Computed values

ZrCdO₂Br₂ [P4mm], under 1 GPa pressure / r²SCAN+rVV10 / theoretical band gap 2.06 eV
LaBiSc2O6 [P-3m1] / PBEsol0 / theoretical band gap 3.09 eV
HfSrO₃ [Pnma] / PBEsol / theoretical band gap 4.30 eV; vs lab value: HfSrO3 (Pnma): band gap = 6.1 eV (film, spectroscopic ellipsometry)
lonsdaleite (C), (10-10) plane strained biaxially by -4.5%, remaining dimensions unchanged / GW (G0W0 from LDA) / theoretical band gap 4.34 eV; vs lab value: unstrained C (diamond, Fd-3m): band gap = 5.5 eV (bulk)
VTaLi₂Se₆ [R3] / PBE / theoretical band gap 0.49 eV
BiSb₃SeTe₅ [Cm], ε_biax = +1.2% in the (100) plane / HSE06@PBE (remark: doubtful: the step to a band edge, which was taken from another method's bands, may not hold here) / theoretical band gap 0.00 eV
MgHfSi2O7 [C2] / HSE06@PBE / theoretical band gap 6.69 eV
β-Sn3N4 [P63/m] / r²SCAN / theoretical band gap 0.57 eV; vs lab value: Sn3N4 (γ, spinel, Fd-3m): band gap = 1.55 eV